{"compound": "Ge₂Si₅", "space_group": "No. 8", "system": "V_Ge[0] defect (site 2 of 4), 42-atom cell, Si-rich", "method": "DFT-LDA", "remark": "doubtful: it includes the strain energy of another functional's geometry", "formation energy E_f [eV]": 3.2}
{"compound": "half-Heusler RuSbV", "system": "Ir_Ru defect, 1 in 8", "method": "DFT (PBEsol)", "remark": "doubtful: the moment doesn't fit the electron count, so bands are partly filled on this k-mesh", "net spin magnetisation per cell [μ_B]": 0.778, "maximum local spin moment [μ_B]": 0.133}
{"compound": "BiCaNa₃Sb₂Sr₂", "space_group": "No. 38", "system": "V_Bi[0] defect, 36-atom cell, from the pure elements", "method": "r²SCAN+rVV10", "remark": "doubtful: it includes the strain energy of another functional's geometry", "formation energy E_f [eV]": 3.4}
{"compound": "(001)-oriented CSb₂Ti₄ surface", "space_group": "No. 139", "system": "14.0 Å film", "method": "r²SCAN+SOC", "surface energy σ [J/m²]": 0.7}
{"compound": "HgMg₂S₈Zn₅", "space_group": "No. 156", "method": "rMS-RPBEl", "calculated width of the largest electronic gap close to E_F [eV]": 1.480, "calculated electronic gap between occupied and empty levels [eV]": 1.480}
{"compound": "(001)-oriented CaO₅Sr₄ surface", "space_group": "No. 87", "system": "5.1 Å film", "method": "DFT (PBEsol)", "surface energy σ [J/m²]": 0.5}
{"compound": "SnTi₃", "space_group": "No. 221", "system": "Rh_Ti defect, 1 in 24", "method": "DFT (PBEsol)", "ΔE_sub [eV]": -0.3}
{"compound": "(100)-oriented HfSi₂Ti₂ surface", "space_group": "No. 127", "system": "10.3 Å film", "method": "r²SCAN+SOC", "near-Fermi-level density of states (DOS, window half-width ≈ 0.2 eV) [states/eV per atom]": 0.833}
{"compound": "CZTS", "space_group": "No. 121", "system": "Pb_Cu defect, 1 in 10", "method": "DFT (PBEsol)", "ΔE_sub [eV]": 1.5}
{"compound": "(100)-oriented CaGeSr surface", "space_group": "No. 129", "system": "17.1 Å film", "method": "DFT (PBEsol)", "ionization energy [eV]": 2.9}
{"compound": "(110)-oriented CuPtTaZn surface", "space_group": "No. 216", "system": "17.4 Å film", "method": "DFT (PBEsol)", "electron work function [eV]": 4.8}
{"compound": "(100)-oriented MnSb₂Sr surface", "space_group": "No. 129", "system": "8.7 Å film", "method": "SCAN+rVV10", "remark": "not the ground state; doubtful: it includes the strain energy of another functional's geometry", "surface energy σ [J/m²]": 0.9}
{"compound": "(010)-oriented B₂TiW surface", "space_group": "No. 26", "system": "9.0 Å film", "method": "PET-OMAD-S (machine-learned potential)", "surface energy σ [J/m²]": 4.0}
{"compound": "HfTiV₁₀", "space_group": "No. 12", "method": "r2SCAN meta-GGA", "atomic volume [Å3/atom]": 14}
{"compound": "ClFr₂H", "space_group": "No. 166", "method": "PET-MAD-S 1.6 (machine-learned potential)", "bulk modulus K [GPa]": 12}
{"compound": "CuC3NH4I", "space_group": "P-1", "system": "sheet, 1 layer", "method": "DFT-LDA", "remark": "doubtful: it includes the strain energy of another functional's geometry", "ΔH_f [eV atom⁻¹]": -0.2}
{"compound": "(010)-oriented AsBi₂S₂ surface", "space_group": "No. 12", "system": "6.1 Å film", "method": "r2SCAN meta-GGA", "electron affinity χ [eV]": 4.5}
{"compound": "U2SbN2", "space_group": "I4/mmm", "system": "(101) surface, 3.6 Å film", "method": "DFT-LDA", "near-Fermi-level density of states (DOS, window half-width ≈ 0.2 eV) [states/eV per atom]": 2.652, "near-E_F spin polarization [%]": 98.96, "maximum local spin moment [μ_B]": 1.146}
{"compound": "BeSe₂Zn", "space_group": "No. 8", "system": "Seᵢ[0] defect, 32-atom cell, from the pure elements", "method": "DFT (PBEsol)", "formation energy E_f [eV]": 2.4}
{"compound": "InMg₂N", "space_group": "No. 194", "method": "PET-OMAD-S (machine-learned potential)", "atomic volume [Å3/atom]": 17}
{"compound": "epsilon-gallium selenide", "method": "rVV10", "calculated width of the largest electronic gap close to E_F [eV]": 0.301, "calculated electronic gap between occupied and empty levels [eV]": 0.301, "experiment": "band gap = 2.0 eV (300 K)"}
{"compound": "Ag₃Co₃Ni₂", "space_group": "No. 65", "method": "DFT (PBEsol)", "ΔH_f [eV atom⁻¹]": 0.4}
{"compound": "Ga₂NSc₆", "space_group": "No. 225", "method": "r2SCAN meta-GGA", "lattice constant a [Å]": 8.775}
{"compound": "O₅Sc₂Ti", "space_group": "No. 63", "method": "HSE06 hybrid DFT", "calculated E_g [eV]": 4.9}